Calculated properties

Cd$_2$ZnS$_3$(100) in No. 5 (6.0 Å film) was studied in DFT-r2SCAN, where its mean distance to the nearest neighbour equals 2.363 Å, its distance between the film's outermost nuclei equals 4.367 Å and its shortest distance between two atoms equals 2.254 Å.
Within vdW-DF-C09, a 2D slab of BiGeSbTe4 in R3m (2-layer-thick film) (remark: doubtful) is found to have an electron affinity of 4.23 eV.
Within PET-OMAD-S (machine-learned potential), GeSiO$_4$(010) in No. 7 (5.1 Å film) is found to have a surface energy of 0.68 J/m2.
HfTi$_2$Nb$_3$CN$_5$ in No. 8 was studied in PW91 (remark: doubtful: it includes the strain energy of another functional's geometry), where its formation energy equals -1.34 eV/atom.
A neutral Cd antisite on the Mg site in Cd$_4$Mg$_2$S$_3$Se$_3$ in No. 164 (36-atom cell, from the pure elements) was studied in PET-OMat-S (machine-learned potential), where its formation energy equals 1.76 eV.
KO$_3$Br(11$\bar{2}$0) in No. 160 (15.1 Å film) was studied in PET-OMat-S (machine-learned potential), where its surface energy equals 0.10 J/m2.
HfZrN$_2$ in No. 10 was studied in PET-OMat-S (machine-learned potential), where its bulk modulus equals 244 GPa.
A sheet of 3R-indium(II) selenide (1 layer) was studied in PBE0@PBE, where its ionization energy equals 6.82 eV.
Within DFT-r2SCAN, indium(III) nitride is found to have a volume of 15.6 Å³/atom. Experimentally, it has a volume of 15.39 Å³/atom (diffraction).
CuAl2-type Zr$_2$Fe(101) (8.3 Å film) was studied in DFT-r2SCAN, where its work function equals 3.72 eV.
Within DFT-PBE, SiGeN$_2$O in No. 4 is found to have a density of 3.642 g/cm³, a mean distance to the nearest neighbour of 1.708 Å, a lattice constant a of 5.411 Å, a lattice constant b of 5.029 Å, a lattice constant c of 5.428 Å and a β of the conventional cell of 116.7 °.
Within PBE+D4, a Cl atom occupying a Se lattice site in cadmoselite (cadmium(II) selenide) (1 in 18) is found to have a calculated widest gap near the Fermi level of 0.622 eV and a calculated gap between filled and empty levels of 0.000 eV. In experiments on undoped CdSe (hexagonal, P63mc), the band gap is 1.74 eV.